DFT results

H$_2$MnOCl$_2$ (No. 62), (100) face, 13.3 Å film by HSE06 (remark: doubtful: the result may have an error that comes from the set-up or the analysis) → largest atomic spin magnetic moment 4.440 μ_B
CuAu-type CuInS$_2$, Au-for-In substitution, 1 in 8 by optB88-vdW → largest atomic spin magnetic moment 0.000 μ_B
Cs$_3$MnO$_3$ (No. 1) by r²SCAN → largest atomic spin magnetic moment 3.170 μ_B
YbMnSb$_2$ (No. 129) by HISS → largest atomic spin magnetic moment 4.397 μ_B [expt.: YbMnSb2 (orthorhombic Pnma): ordered moment = 3.17 μB (single crystal, for Mn, single-crystal neutron diffraction)]
Gd$_3$InO$_6$ (No. 36) by PBEsol → largest atomic spin magnetic moment 6.866 μ_B
Y$_3$Mn$_3$S$_8$ (No. 166), Ni-for-Mn substitution (4-fold site), 1 in 6 by PBEsol (remark: not the ground state) → largest atomic spin magnetic moment 4.064 μ_B
Li$_2$OsCl$_6$ (No. 148) by HSE06+D3(BJ) → largest atomic spin magnetic moment 1.626 μ_B
Tl$_2$ReCl$_2$Br$_4$ (No. 12), (001) face, 11.8 Å film by HSE06 (remark: not the ground state) → largest atomic spin magnetic moment 2.096 μ_B
Ba4Sr4Ge4AsSe15 (Cm) by r²SCAN → largest atomic spin magnetic moment 0.385 μ_B
Ba$_3$CaSr$_2$Fe$_2$O$_{12}$ (No. 81) by MS-PBEl → largest atomic spin magnetic moment 2.329 μ_B
Ni$_6$V$_6$O$_{20}$Cl (No. 5) by PBEsol → largest atomic spin magnetic moment 1.465 μ_B
Ba$_2$Bi$_2$Se$_5$ (No. 164), neutral antisite Bi on the Se sublattice (next to 6 Ba), 36-atom cell by LDA (remark: doubtful: differences from other cells or methods may come from unequal k-meshes, smearings or other settings) → largest atomic spin magnetic moment 0.649 μ_B
CsScMnBr$_6$ (No. 149), (11$\bar{2}$0) face, 6.8 Å film by PBEsol → largest atomic spin magnetic moment 4.264 μ_B
Fe (Fm-3m), (111) surface, 9.8 Å film by HSE06 (remark: doubtful) → largest atomic spin magnetic moment 3.040 μ_B
melilite-type K$_2$CoV$_2$O$_7$ by r2SCAN+rVV10 → largest atomic spin magnetic moment 2.505 μ_B
VMo$_2$NbSe$_8$ (No. 187), As-for-Se substitution (site 4 of 4), 1 in 24 by LDA → largest atomic spin magnetic moment 0.654 μ_B